{"formula": "Al2B2NP3", "sg": "Imm2", "xc": "PBE+D3(BJ)", "volume per atom [Å³ per atom]": 15}
{"formula": "D022-Ga3Ti", "sg": "I4/mmm", "observed": "volume = 15.75 Å³/atom (diffraction)", "xc": "SevenNet-l3i5 (machine-learned potential)", "volume per atom [Å³ per atom]": 16}
{"formula": "corundum-type O3Ti2", "sg": "R-3c", "observed": "volume = 10.53 Å³/atom (diffraction)", "xc": "DFT (PBE)", "volume per atom [Å³ per atom]": 11}
{"formula": "BeF4NaRb", "sg": "P63", "xc": "PET-MAD-S 1.6 (machine-learned potential)", "volume per atom [Å³ per atom]": 16}
{"formula": "AlBP2", "sg": "P-4m2", "xc": "AM05", "volume per atom [Å³ per atom]": 16}
{"formula": "ClF3Li4", "sg": "Pm-3m", "xc": "DFT (LDA)", "volume per atom [Å³ per atom]": 10}
{"formula": "Al3Cu", "sg": "P-3m1", "xc": "EAM (force field)", "volume per atom [Å³ per atom]": 15}
{"formula": "alpha-Ga2O3", "sg": "R-3c", "observed": "Ga2O3 (C2/m): volume = 10.44 Å³/atom (273 K, diffraction)", "xc": "DFT (r2SCAN)", "volume per atom [Å³ per atom]": 10}
{"formula": "high quartz (O2Si)", "observed": "volume = 13.23 Å³/atom (diffraction)", "xc": "SevenNet-0 (machine-learned potential)", "volume per atom [Å³ per atom]": 14}
{"formula": "Cu3Sn", "sg": "Pmmn", "observed": "volume = 14.05 Å³/atom (diffraction)", "xc": "PET-MAD-S 1.6 (machine-learned potential)", "volume per atom [Å³ per atom]": 14}
{"formula": "Ge2Hf3O16SiSn2", "sg": "Pmm2", "xc": "DFT (PBEsol)", "volume per atom [Å³ per atom]": 11}
{"formula": "In", "sg": "I4/mmm", "observed": "volume = 26.14 Å³/atom (diffraction)", "xc": "DFT (PBE)", "volume per atom [Å³ per atom]": 28}
{"formula": "Mg3CdO4", "sg": "P3m1", "xc": "SevenNet-0 (machine-learned potential)", "volume per atom [Å³ per atom]": 13}
{"formula": "ordered MgIn2Sb0.5As0.5", "sg": "Cc", "xc": "DFT (PBEsol)", "volume per atom [Å³ per atom]": 25}
{"formula": "Cl6Cs2Ta", "sg": "I4/mmm", "observed": "Cl6Cs2Ta (Fm-3m): volume = 30.10 Å³/atom (200 K, diffraction)", "xc": "MS2", "volume per atom [Å³ per atom]": 31}
{"formula": "Na2ZnSiO4", "sg": "Pc", "observed": "volume = 12.51 Å³/atom (diffraction)", "xc": "DFT (PBE)", "volume per atom [Å³ per atom]": 13}
{"formula": "bcc Sb", "observed": "Sb (R-3m): volume = 30.14 Å³/atom (diffraction)", "xc": "DFT (r2SCAN)", "volume per atom [Å³ per atom]": 27}
{"formula": "ordered Sn0.6Ge0.4", "sg": "Cm", "xc": "DFT (r2SCAN)", "volume per atom [Å³ per atom]": 30}
{"formula": "HfS3", "sg": "P21/m", "xc": "PBE+D3(BJ)", "volume per atom [Å³ per atom]": 20}
{"formula": "HfTiO4", "sg": "I41/amd", "xc": "DFT (PBE)", "volume per atom [Å³ per atom]": 10}
{"formula": "cubic BaO3Ti", "observed": "volume = 12.86 Å³/atom (diffraction)", "xc": "SevenNet-l3i5 (machine-learned potential)", "volume per atom [Å³ per atom]": 13}
{"formula": "CSi7", "sg": "P-43m", "xc": "Tersoff (force field)", "volume per atom [Å³ per atom]": 17}
{"formula": "fluorite-type CoSi2", "observed": "volume = 12.87 Å³/atom (diffraction)", "xc": "DFT (LDA)", "volume per atom [Å³ per atom]": 12}
{"formula": "AlAs3Ga2", "sg": "Cc", "xc": "DFT (PBEsol)", "volume per atom [Å³ per atom]": 23}
{"formula": "alpha-PbO2-type GeO2", "observed": "GeO2 (P42/mnm): volume = 9.21 Å³/atom (diffraction)", "xc": "MACE-MPA-0 (machine-learned potential)", "volume per atom [Å³ per atom]": 10}
{"formula": "NSr2", "sg": "R-3m", "xc": "PET-MAD-S 1.6 (machine-learned potential)", "volume per atom [Å³ per atom]": 29}
{"formula": "MnAl", "sg": "P4/mmm", "xc": "PET-OMat-S (machine-learned potential)", "volume per atom [Å³ per atom]": 13}
{"formula": "ordered InAs0.5Sb0.5", "sg": "P3m1", "xc": "r2SCAN+D3(BJ)", "volume per atom [Å³ per atom]": 31}
{"formula": "BCTi2", "sg": "P21/m", "xc": "PET-OMat-S (machine-learned potential)", "volume per atom [Å³ per atom]": 11}
{"formula": "ordered Zn0.5Cd0.5O", "sg": "P4/mmm", "xc": "optB88-vdW", "volume per atom [Å³ per atom]": 12}
{"formula": "fcc Ti", "observed": "Ti (P63/mmc): volume = 17.66 Å³/atom (diffraction)", "xc": "DFT (r2SCAN)", "volume per atom [Å³ per atom]": 17}
{"formula": "ordered Na0.5Li0.5Ta0.75Nb0.25O3", "sg": "R3", "xc": "r2SCAN+D3(BJ)", "volume per atom [Å³ per atom]": 11}